Computed values

| crystal | symmetry | system | method | remark | result | experimental value |
|---|---|---|---|---|---|---|
| CdIn$_{2}$Te$_{4}$ | I4/m | - | HSE06 | - | ΔE$_{f}$ -0.41 eV per atom | - |
| LiC$_{2}$HO$_{2}$ | P$\bar{1}$ | under uniaxial strain of +3% in the [100] direction | optB86b-vdW | - | calculated energy band gap 3.17 eV | - |
| Mg2RuIn2Ga | C2/m | - | OFR2 | - | ΔE$_{f}$ -0.08 eV per atom | - |
| tetragonal SiS$_{2}$ | I$\bar{4}$2d | under biaxial strain of +1.6% in the (001) plane, other dimensions fixed | evGW0@r2SCAN | - | calculated lowest direct bandgap 5.114 eV | - |
| RbLuIn$_{2}$I$_{6}$ | R3 | - | PBEsol | - | calculated energy band gap 2.36 eV | - |
| orthorhombic VIr | - | - | PET-OMat-S (machine-learned potential) | - | frequency of the lowest Γ-point optical mode (negative values denote imaginary frequencies) 105.2 1/cm | - |
| ZrSnS$_{2}$Te$_{2}$ | P3m1 | under uniaxial strain of -1.5% in the [11$\bar{2}$0] direction | rVV10 | - | frequency of the lowest Γ-point optical mode (negative values denote imaginary frequencies) 19.81 1/cm | - |
| rocksalt RbH | Fm$\bar{3}$m | - | evGW0@r2SCAN | - | calculated energy band gap 5.73 eV | band gap = 4.91 eV (powder, optical transmission) |
| SiGe | P3m1 | - | GFN1-xTB (tight binding) | - | atomic volume 23.1 Å³ per atom | - |
| Al2BN2P | Imm2 | on the lattice of Ga2BN2P | HSE06 | - | calculated energy band gap 1.93 eV | - |
| LaPdGe2Sn | I4mm | - | PET-OMat-S (machine-learned potential) | - | incompressibility 78 GPa | - |
| CsBrF$_{6}$ | R$\bar{3}$m | +1.5% biaxial strain parallel to (11$\bar{2}$0) | PBEsol | - | calculated energy band gap 3.94 eV | - |
| K$_{3}$ScCl$_{6}$ | R$\bar{3}$ | - | PBEsol | doubtful | conduction-band effective mass 5.37 m₀ | - |
| In$_{2}$AlN$_{3}$ | P$\bar{3}$m1 | +0.8% biaxial strain parallel to (0001) | HSE06 | - | calculated lowest direct bandgap 2.226 eV | - |
| AgYSn$_{2}$ | P4/mmm | - | r2SCAN-L | - | atomic volume 23.7 Å³ per atom | - |
| Pt3Se8 | R-3 | - | PBEsol | - | electronic density of states near the Fermi level (within about 0.4 eV) 0.524 states/eV per atom | - |
| CSi$_{4}$ | I$\bar{4}$m2 | - | PET-OMat-S (machine-learned potential) | - | frequency of the lowest Γ-point optical mode (negative values denote imaginary frequencies) 113.8 1/cm | - |
| In$_{5}$GaSe$_{3}$S$_{3}$ | P3m1 | +2.25% biaxial strain parallel to (0001) | rVV10 | - | atomic volume 28.8 Å³ per atom | - |
| Al$_{4}$NP$_{2}$Sb | P$\bar{4}$m2 | -1.6% biaxial strain parallel to (110) | HSE06 | - | cell parameter a 3.816 Å; unit-cell parameter c 10.24 Å; mass density 3.405 g/cc; average nearest-neighbor distance 2.251 Å; shortest center-to-vertex distance in the P coordination polyhedron 2.337 Å; maximum first-shell P–neighbour separation r$_{max}$ 2.344 Å | - |
| ZrV2C2 | Immm | - | HSE06 | - | atomic volume 12.1 Å³ per atom | - |
| MgTi$_{2}$O$_{5}$ | Cmcm | fixed MgHf$_{2}$O$_{5}$ cell | HSE06 | - | calculated energy band gap 4.03 eV | unstrained MgTi2O5 (Cmcm): band gap = 3.6 eV (298 K) |
| hexagonal LiO | - | -0.8% biaxial strain parallel to (10$\bar{1}$0) | r2SCAN | - | unit-cell parameter c 7.520 Å; mass density 2.438 g/cc; average nearest-neighbor distance 1.777 Å; shortest center-to-vertex distance in the Li coordination polyhedron 1.943 Å; maximum first-shell Li–neighbour separation r$_{max}$ 2.128 Å; strain along the (10$\bar{1}$0) plane normal 0.336 % | unstrained LiO (hexagonal, P63/mmc): density = 2.31 g/cm³ (298 K); unstrained LiO (P63/mmc): a = 3.183, c = 7.726 Å (diffraction) |
| HfRuPdGa | I$\bar{4}$m2 | - | PBEsol | - | intrinsic resistivity at 300 K 14.7 micro-ohm cm | - |
| Na$_{2}$MgSnBr$_{6}$ | R3 | - | PBEsol | - | θ$_{D}$^el 169.1 K | - |
| W2Nb4C5Si | P3m1 | - | OFR2 | - | electronic density of states near the Fermi level (within about 0.4 eV) 0.545 states/eV per atom | - |
| Mg$_{2}$PbSnSe$_{4}$ | Pmm2 | - | r2SCAN | - | ΔE$_{f}$ -0.95 eV per atom | - |
| PdPtH$_{6}$ | R$\bar{3}$ | -0.8% biaxial strain parallel to (10$\bar{1}$0) | SevenNet-l3i5 (machine-learned potential) | - | frequency of the lowest Γ-point optical mode (negative values denote imaginary frequencies) -430.3 1/cm | - |
| TiNiIn$_{5}$ | P4/mmm | - | PET-OMat-S (machine-learned potential) | - | incompressibility 70 GPa | - |
| HfTa$_{3}$Nb$_{2}$C$_{3}$ | P3m1 | - | MS2 | doubtful: it includes the strain energy of another functional's geometry | ΔE$_{f}$ -0.57 eV per atom | - |
| Bi$_{3}$S$_{3}$O$_{2}$ | I4/mmm | under uniaxial strain of +1.5% in the [100] direction | HSE06+D3(BJ) | - | calculated lowest direct bandgap 0.635 eV; total energy per atom referenced to zero strain 1.498 meV/atom; σ (uniaxial, tension positive) 1.611 GPa | - |
| Zn$_{4}$SiGe$_{3}$N$_{8}$ | P1 | - | PBEsol | - | atomic volume 11.0 Å³ per atom | - |
| V$_{3}$Al | P4/mmm | -2.4% biaxial strain parallel to (100) | r2SCAN | - | electronic density of states near the Fermi level (within about 0.2 eV) 0.765 states/eV per atom; average Fermi velocity 2.723 10⁵ m/s; total energy per atom referenced to zero strain 13.96 meV/atom; mean in-plane stress (negative in compression) -6.632 GPa | - |